{"compound": "In2 P2 Sr1", "space_group": "R-3m, #166", "method": "DFT-r2SCAN", "volume [Å³/atom]": 26, "lab value": "In2 P2 Sr1 (P63/mmc): volume = 25.86 Å³/atom (90 K, diffraction)"}
{"compound": "(11-20)-oriented Ni1 Sb2 Sn1 surface", "space_group": "P3m1, #156", "system": "4.1 Å film", "method": "DFT-r2SCAN", "work function [eV]": 4.7}
{"compound": "VNbO4", "space_group": "I41/a", "system": "(001) surface, 10.1 Å film", "method": "DFT-r2SCAN", "theoretical band gap [eV]": 0.4}
{"compound": "Ga2 S1 Te1", "space_group": "P-3m1, #164", "system": "two-dimensional crystal, 2 layers", "method": "TM", "ionization potential [eV]": 5.3}
{"compound": "(10-10)-oriented Ni1 P2 W1 surface", "space_group": "P63/mmc, #194", "system": "14.4 Å film", "method": "DFT-r2SCAN", "work function [eV]": 5.1}
{"compound": "Al2 As7 Ga1 In4", "space_group": "Cm, #8", "system": "Sb_As (site 3 of 7), 1 in 21", "method": "r2SCAN0", "theoretical widest gap near the Fermi level [eV]": 2.023, "theoretical gap between filled and empty levels [eV]": 2.023}
{"compound": "(10-10)-oriented Al1 Co3 Zr2 surface", "space_group": "P63/mmc, #194", "system": "13.1 Å film", "method": "DFT-HSE06", "density of states within about 0.2 eV of the Fermi level [states/eV per atom]": 0.615}
{"compound": "Co1 Hf1 In5", "space_group": "P4/mmm, #123", "system": "neutral Va_In (11-fold site), 28-atom cell, from the pure elements", "method": "DFT-PBEsol", "formation energy [eV]": 0.6}
{"compound": "lithium cadmium borate (LiCdBO3)", "space_group": "P-1, #2", "method": "HSEsol", "theoretical band gap [eV]": 4.1}
{"compound": "L21 YAg2In", "method": "PET-OMat-S (machine-learned potential)", "volume [Å³/atom]": 21, "lab value": "volume = 20.66 Å³/atom (diffraction)"}
{"compound": "MnFe6PtNi8", "space_group": "I4mm", "system": "Co substituting for Fe (site 3 of 6), 8.33% Co", "method": "DFT-r2SCAN", "density of states within about 0.4 eV of the Fermi level [states/eV per atom]": 0.622, "spin polarisation near the Fermi level [%]": -58.43, "net spin moment of the cell [μB]": 53.72, "largest spin moment on one atom [μB]": 3.548}
{"compound": "TaCo2Te3", "space_group": "P21/m", "system": "sheet, 2 layers", "method": "PBEsol+DMFT", "largest lasting moment of a d shell in the paramagnet [μB]": 1.029, "largest instantaneous moment of a d shell [μB]": 1.646, "mass enhancement of the quasiparticles": 2.113}
{"compound": "spinel nickel orthogermanate", "system": "Cr_Ni, 1 in 8", "method": "OFR2", "remark": "doubtful: the moment doesn't fit the electron count, so bands are partly filled on this k-mesh", "theoretical widest gap near the Fermi level [eV]": 1.179, "theoretical gap between filled and empty levels [eV]": 0.000}
{"compound": "Al3 Ni1 Ta2", "space_group": "R-3m, #166", "system": "In_Al, 1 in 12", "method": "DFT-r2SCAN", "substitution energy [eV]": 1.6}
{"compound": "Sc1 Zn2 Zr1", "space_group": "P4/mmm, #123", "method": "DFT-PBEsol", "density of states within about 0.4 eV of the Fermi level [states/eV per atom]": 0.826}
{"compound": "Mo3 S6 Se2 Ta1", "space_group": "P-6m2, #187", "system": "neutral Va_Se, 48-atom cell", "method": "HSE06+D3(BJ)", "density of states within about 0.4 eV of the Fermi level [states/eV per atom]": 0.142}